Task: estimate the EAM (force field) result for Al<sub>3</sub>Cu<sub>2</sub> (space group R-3m, no. 166) (remark: doubtful: it relaxed to a cell whose proportions differ from the given one's by over 8%).
Answer: volume 15 Å³ per atom

Q: What does PBEsol give for Ga<sub>2</sub>N<sub>5</sub>Sc<sub>3</sub> (space group C2/m, no. 12)?
A: The volume is 11 Å³ per atom.

Q: What does PBEsol give for N<sub>3</sub>NbTa<sub>2</sub> (space group P-62m, no. 189) (uniaxial [0001] strain of +3%)?
A: The volume is 11 Å³ per atom.

Task: estimate the PET-OMAD-S (machine-learned potential) result for chalcopyrite copper indium diselenide (space group I-42d, no. 122) (-0.5% biaxial strain parallel to (110)).
Answer: volume 24 Å³ per atom
When unstrained CuInSe2 (I-42d) is measured, the volume is 24.29 Å³/atom (diffraction).

Task: estimate the PBE result for CdMgO<sub>8</sub>W<sub>2</sub> (space group P2, no. 3).
Answer: volume 12 Å³ per atom

Task: estimate the PBEsol result for GeSi<sub>3</sub>Ti<sub>3</sub>Zr (space group Pm, no. 6).
Answer: volume 16 Å³ per atom

Q: What does PBE give for Cd<sub>2</sub>SeTe (space group R-3m, no. 166)?
A: The volume is 26 Å³ per atom.

Q: What does GFN1-xTB (tight binding) give for palladium (space group Fm-3m, no. 225)?
A: The volume is 16 Å³ per atom.
In experiments on it, the volume is 14.75 Å³/atom (diffraction).

Q: What does PET-OMAD-S (machine-learned potential) give for Hg<sub>4</sub>InSr<sub>2</sub>Tl (space group R-3m, no. 166)?
A: The volume is 26 Å³ per atom.

Task: estimate the MACE-MPA-0 (machine-learned potential) result for CoPtRuTa (space group Pmmm, no. 47) (P = 7.5 GPa).
Answer: volume 14 Å³ per atom

Q: What does PBE give for Ru<sub>3</sub>Sb (space group Pm-3m, no. 221)?
A: The volume is 15 Å³ per atom.

Task: estimate the CHGNet 0.3.0 (machine-learned potential) result for Ga3AsSb2 (space group P3m1) (+1% biaxial strain in the (0001) plane).
Answer: volume 28 Å³ per atom

Task: estimate the PBE result for NbWO4 (space group I-4m2) (+2.4% biaxial strain in the (001) plane).
Answer: volume 12 Å³ per atom

Task: estimate the PBE result for AuSn<sub>2</sub> (space group I4/mmm, no. 139) (-1.2% biaxial strain parallel to (001)).
Answer: volume 24 Å³ per atom
In experiments on unstrained AuSn2 (Pbca), the volume is 23.88 Å³/atom (diffraction).

Task: estimate the LDA result for Mg<sub>3</sub>O<sub>4</sub>Zn (space group Pm-3m, no. 221) (P = 10 GPa).
Answer: volume 9 Å³ per atom

Task: estimate the SevenNet-l3i5 (machine-learned potential) result for HgMgS<sub>4</sub>Zn<sub>2</sub> (space group P3m1, no. 156) (P3m1 ordered phase, 10% dissimilar pairs).
Answer: volume 23 Å³ per atom

Task: estimate the PBE+D3(BJ) result for TiPb2S6 (space group P-3m1) (-0.75% biaxial strain in the (0001) plane).
Answer: volume 22 Å³ per atom

Task: estimate the PBE result for HgPb<sub>4</sub>SeTe<sub>4</sub> (space group R3m, no. 160).
Answer: volume 33 Å³ per atom

Q: What does r2SCAN give for As<sub>2</sub>GaIn<sub>2</sub>Sb (space group Cm, no. 8) (+0.8% biaxial strain parallel to (100))?
A: The volume is 29 Å³ per atom.

Task: estimate the PW91 result for low cristobalite (silicon dioxide).
Answer: volume 16 Å³ per atom
Experimentally, it has a volume of 14.36 Å³/atom (301 K, diffraction).

Task: estimate the GFN1-xTB (tight binding) result for Ge<sub>7</sub>Sn (space group P3m1, no. 156).
Answer: volume 25 Å³ per atom

Task: estimate the PBEsol result for Ba<sub>2</sub>FeMnO<sub>6</sub> (space group P4/mmm, no. 123) (+2% biaxial strain parallel to (001)).
Answer: volume 12 Å³ per atom

Q: What does AM05 give for brannerite-type cadmium metavanadate (+2% biaxial strain parallel to (010))?
A: The volume is 12 Å³ per atom.
When unstrained CdV2O6 (C2/m) is measured, the volume is 12.01 Å³/atom (diffraction).

Q: What does r2SCAN give for Al<sub>2</sub>Ba (space group Fd-3m, no. 227)?
A: The volume is 26 Å³ per atom.